Computed values

trigonal Mn2PI (space group P3m1) by r2SCAN (remark: not the ground state) → density of states within about 0.2 eV of the Fermi level 0.608 states/eV per atom, mean Fermi velocity 1.831 10⁵ m/s, spin polarisation near the Fermi level -73.25 %, largest spin moment on one atom 4.338 μB
triclinic PdCuNa4F8 (space group P-1), +0.8% biaxial strain in the (100) plane by vdW-DF-cx → largest spin moment on one atom 0.675 μB
trigonal NbTaHfN3 (space group P3m1) by PBEsol → density of states within about 0.2 eV of the Fermi level 0.379 states/eV per atom
cubic ordered Mg0.5Cd0.5Al2O4 (space group F-43m), +1.5% biaxial strain in the (001) plane by PBE → volume 10 Å³/atom
rhombohedral KNbO3 (space group R3m) by PBEsol → volume 13 Å³/atom [experiment: KNbO3 (P4mm): volume = 12.98 Å³/atom (diffraction)]
rhombohedral Al3Ga4N3As4 (space group R3m) by r2SCAN → density of states within about 0.4 eV of the Fermi level 0.092 states/eV per atom
monoclinic VTi3C2N2 (space group Cm), -3.6% biaxial strain in the (001) plane, other dimensions held by optB88-vdW → density of states within about 0.2 eV of the Fermi level 0.395 states/eV per atom
cassiterite (SnO2) by PBE0@PBE → calculated smallest direct gap 3.403 eV [experiment: band gap = 3.8 eV (rutile, powder, UV-vis-NIR diffuse reflectance)]